Simulation summary

FeOCl (Pmmn); r2SCAN+D3; c<sub>33</sub>: 30.0 GPa; c<sub>44</sub>: 11.5 GPa; c<sub>66</sub>: 56.1 GPa
half-Heusler HfNiSn (F-43m); PBE+D3; c<sub>33</sub>: 258 GPa; c<sub>44</sub>: 78.0 GPa; c<sub>66</sub>: 78.0 GPa
PdH (Fm-3m); optB88-vdW; c<sub>33</sub>: 191 GPa; c<sub>44</sub>: 56.5 GPa; c<sub>66</sub>: 56.5 GPa
B2 CoAl (Pm-3m); BEEF-vdW; c<sub>33</sub>: 300 GPa; c<sub>44</sub>: 142 GPa; c<sub>66</sub>: 142 GPa
Mn<sub>2</sub>SiO<sub>4</sub> (Pnma); rev-vdW-DF2; c<sub>33</sub>: 236 GPa; c<sub>44</sub>: 40.8 GPa; c<sub>66</sub>: 30.3 GPa
NdB<sub>6</sub> (Pm-3m); r2SCAN+rVV10; c<sub>33</sub>: 490 GPa; c<sub>44</sub>: 75.2 GPa; c<sub>66</sub>: 75.2 GPa; vs experiment: C44 = 59 GPa (single crystal, 200 K, ultrasonic)
Ni<sub>3</sub>P (I-4); GGA-PBEsol; c<sub>33</sub>: 313 GPa; c<sub>44</sub>: 68.1 GPa; c<sub>66</sub>: 85.4 GPa
brucite Mg(OH)2 (P-3m1); BLYP; c<sub>33</sub>: 16.8 GPa; c<sub>44</sub>: 11.5 GPa; c<sub>66</sub>: 49.7 GPa; vs experiment: C33 = 46.3 GPa (brucite, trigonal, single crystal, 300 K, Brillouin scattering), C44 = 21.7 GPa (brucite, trigonal, single crystal, 300 K, Brillouin scattering)
D03 GaFe<sub>3</sub>; MS2; c<sub>33</sub>: 225 GPa; c<sub>44</sub>: 145 GPa; c<sub>66</sub>: 145 GPa
CsCl-type CsBr (Pm-3m); rev-vdW-DF2; c<sub>33</sub>: 31.6 GPa; c<sub>44</sub>: 9.6 GPa; c<sub>66</sub>: 9.6 GPa; vs experiment: C44 = 7.47 GPa (single crystal, 300 K)
spinel Cr<sub>2</sub>CdSe<sub>4</sub> (Fd-3m); GGA-PBEsol; c<sub>33</sub>: 98.7 GPa; c<sub>44</sub>: 33.5 GPa; c<sub>66</sub>: 33.5 GPa
rock salt KI; vdW-DF-cx; c<sub>33</sub>: 29.8 GPa; c<sub>44</sub>: 3.4 GPa; c<sub>66</sub>: 3.4 GPa; vs experiment: C44 = 3.64 GPa (ultrasonic pulse technique)